Calculated properties

TiMoN2O2 [C2/m, No. 12] | DFT-HSE06 | calculated smallest direct gap: 2.638 eV
BaMg4Si3 [P4/mmm, No. 123] | DFT-PBE | volume: 23.0 Å³/atom [measured: volume = 22.90 Å³/atom (293 K, diffraction)]
GaAl6N7 [R3m, No. 160] | SevenNet-l3i5+D3(BJ) (machine-learned potential) | volume: 10.6 Å³/atom
ZnF2 [Fm-3m], at 2.5 GPa | DFT-HSE06 | calculated smallest direct gap: 6.951 eV [measured: ZnF2 (P42/mnm) at ambient pressure: band gap = 7.0 eV]